Calculated properties

Experimentally, Al2Si2O9H4 (P1) has a bulk modulus of 66.39 GPa (powder, synchrotron X-ray diffraction in a diamond anvil cell to 3 GPa).
Q: What does r²SCAN+rVV10 give for Al2Si2O9H4 (P1)?
A: The ∂Eg/∂p is 38.9 meV/GPa, the calculated dE_g/d ln V is -2.46 eV, the calculated direct band gap deformation potential ∂Eg,dir/∂ln V is -3.17 eV and the bulk modulus (K) is 63.2 GPa.

Task: estimate the r²SCAN+rVV10 result for C6H11NO4 (C2).
Answer: ∂Eg/∂p -103 meV/GPa, calculated dE_g/d ln V 1.46 eV, calculated direct band gap deformation potential ∂Eg,dir/∂ln V 1.46 eV and bulk modulus (K) 14.1 GPa

Task: estimate the r²SCAN+rVV10 result for C22H16Cd2N6O8 (P-1).
Answer: ∂Eg/∂p -107 meV/GPa, calculated dE_g/d ln V 1.78 eV and bulk modulus (K) 16.6 GPa

Task: estimate the r²SCAN+rVV10 result for Rb3Ce2BiSe6 (C2/m).
Answer: ∂Eg/∂p -15.0 meV/GPa, calculated dE_g/d ln V 0.56 eV, calculated direct band gap deformation potential ∂Eg,dir/∂ln V 0.54 eV, volume dependence of the magnetic moment, ∂ln m/∂ln V 0.07 and bulk modulus (K) 37.2 GPa

Q: What does r²SCAN+U give for Ce5C2Cl9 (P-1)?
A: The ∂Eg/∂p is -5.0 meV/GPa, the calculated dE_g/d ln V is 0.19 eV, the calculated direct band gap deformation potential ∂Eg,dir/∂ln V is -0.11 eV and the bulk modulus (K) is 37.0 GPa.

Q: What does DFT (r2SCAN) give for ZnMg8N6 (P6_3/mcm)?
A: The ∂Eg/∂p is 38.3 meV/GPa, the calculated dE_g/d ln V is -4.61 eV, the calculated direct band gap deformation potential ∂Eg,dir/∂ln V is -4.61 eV and the bulk modulus (K) is 120 GPa.

Experimentally, SnTiO3 (R-3) has a bulk modulus of 23 GPa (synchrotron powder diffraction in a diamond anvil cell to 19 GPa).
Q: What does r²SCAN+rVV10 give for ilmenite-type SnTiO3 (R-3)?
A: The ∂Eg/∂p is -168 meV/GPa, the calculated dE_g/d ln V is 4.17 eV, the calculated direct band gap deformation potential ∂Eg,dir/∂ln V is 4.35 eV and the bulk modulus (K) is 24.8 GPa.

Task: estimate the DFT (r2SCAN) result for In5CsS8 (C2/m).
Answer: ∂Eg/∂p 63.1 meV/GPa, calculated dE_g/d ln V -2.78 eV, calculated direct band gap deformation potential ∂Eg,dir/∂ln V -3.65 eV and bulk modulus (K) 44.1 GPa

As measured, BaIF (P4/nmm) has a bulk modulus of 36 GPa (powder, high-pressure X-ray diffraction).
Q: What does r²SCAN+rVV10 give for matlockite-type barium fluoroiodide?
A: The ∂Eg/∂p is -82.4 meV/GPa, the calculated dE_g/d ln V is 2.79 eV, the calculated direct band gap deformation potential ∂Eg,dir/∂ln V is 2.79 eV and the bulk modulus (K) is 33.8 GPa.

Q: What does r²SCAN+rVV10 give for C6H16O4SSn (P-1)?
A: The ∂Eg/∂p is 121 meV/GPa, the calculated dE_g/d ln V is -1.39 eV, the calculated direct band gap deformation potential ∂Eg,dir/∂ln V is -1.10 eV and the bulk modulus (K) is 11.5 GPa.

Q: What does DFT (r2SCAN) give for hexagonal potassium hexafluorogermanate (P6_3mc)?
A: The ∂Eg/∂p is 88.9 meV/GPa, the calculated dE_g/d ln V is -2.54 eV, the calculated direct band gap deformation potential ∂Eg,dir/∂ln V is -2.54 eV and the bulk modulus (K) is 28.5 GPa.

Q: What does r²SCAN+U give for sodium tetrafluoroferrate (P2_1/c)?
A: The ∂Eg/∂p is -11.4 meV/GPa, the calculated dE_g/d ln V is 0.45 eV, the calculated direct band gap deformation potential ∂Eg,dir/∂ln V is 0.52 eV, the volume dependence of the magnetic moment, ∂ln m/∂ln V is -0.03 and the bulk modulus (K) is 39.4 GPa.